Na3TeF (Pm-3m), -2.4% isotropic strain within the (001) plane by r2SCAN -> atomic volume 19.6 Å³ per atom
NaCl-type GaTe by PET-MAD-S 1.6 (machine-learned potential) -> atomic volume 25.2 Å³ per atom; vs observed: GaTe (C2/m): volume = 29.94 Å³/atom (diffraction)
HfLiNO (Pmmn) by HSE06 -> atomic volume 10.6 Å³ per atom
AsP5 (Cm) by rev-vdW-DF2 -> atomic volume 20.0 Å³ per atom
AlBAsSb (R3m), at 4 GPa by SevenNet-0 (machine-learned potential) -> atomic volume 18.8 Å³ per atom
RuZrHf2N4 (P-6m2) by TM -> atomic volume 11.3 Å³ per atom
GeSi3 (Cmcm), -0.75% isotropic strain within the (001) plane by r2SCAN -> atomic volume 20.4 Å³ per atom
WPtMo2S8 (P-6m2) by LDA -> atomic volume 17.1 Å³ per atom